Calculated properties

Ca2NH (space group P-3m1), C substituting for N, 1 in 9; PBE (remark: doubtful); maximum local spin moment: 0.532 μB
NiRu (space group P4/mmm); AM05; electronic density of states near the Fermi level (within about 0.2 eV): 1.448 states/eV per atom
HfTe2 (space group P-3m1, no. 164), 2D sheet, 5 layers; PBE+D3(BJ); electronic density of states near the Fermi level (within about 0.2 eV): 0.293 states/eV per atom
Al3Ni2 (space group R-3m), (10-11) surface, 9.5 Å film; PBEsol; workfunction: 4.4 eV
Ba3P4(010) surface (space group Fdd2, no. 43), 13.8 Å film; HSE06@PBE; valence band maximum below the vacuum level: 3.1 eV
VMoS4 (space group P-6m2, no. 187); PBE+D3(BJ); electronic density of states near the Fermi level (within about 0.4 eV): 0.292 states/eV per atom; degree of spin polarisation around EF: -19.24 %; maximum local spin moment: 0.697 μB
ZnTe(110) surface (space group F-43m, no. 216), 13.1 Å film; HSEsol; valence band maximum below the vacuum level: 5.8 eV; vs experimental value: ionisation energy 5.76 eV ((110) face)
Mo2Sn2S7Se (space group Pm, no. 6); vdW-DF-cx; electronic density of states near the Fermi level (within about 0.4 eV): 0.355 states/eV per atom
TiZrBa2O6 (space group Fm-3m, no. 225), N substitutional on O, 8.33% N; HSE06; theoretical energy of the lowest unoccupied state relative to the highest occupied state: 0.913 eV; total magnetization of the cell: 1 μB; maximum local spin moment: 0.549 μB
Sn2SiGe3(11-20) surface (space group P3m1, no. 156), 8.4 Å film, hydrogen-capped; PBE (remark: doubtful: it includes the strain energy of another functional's geometry); γ (relative to bulk and molecular H2): 0.281 J m-2
CuGa2, (110)-oriented film, about 10 Å thick; LDA; theoretical energy gap: 0.0 eV
HfSSe, sheet; r²SCAN (remark: doubtful); E_vac − E_CBM: 5.0 eV
CaBa2F6(11-20) surface (space group P-3m1, no. 164), 4.2 Å film; PBEsol; surface energy σ: 0.4 J m-2
wurtzite AlN (space group P6_3mc, no. 186), C substitutional on N, 6.25% C; HSE06@PBE; theoretical width of the largest electronic gap close to EF: 3.668 eV; theoretical energy of the lowest unoccupied state relative to the highest occupied state: 1.349 eV; total magnetization of the cell: 1 μB; maximum local spin moment: 0.175 μB; vs experimental value: undoped AlN (wurtzite, P63mc): band gap 6.1 eV (0 K)
MgSiP2(010) surface (space group Pna2_1, no. 33), 4.0 Å film; PBE; average nearest-neighbour interatomic distance: 2.243 Å; film thickness t from the outermost nuclear positions: 2.971 Å; shortest interatomic distance: 2.134 Å
Al3NPAs (space group P3m1), Ge substituting for As (site 2 of 2), 1 in 8; PBE (remark: doubtful: the moment doesn't fit the electron count, so bands are partly filled on this k-mesh); total magnetization of the cell: 0.556 μB; maximum local spin moment: 0.136 μB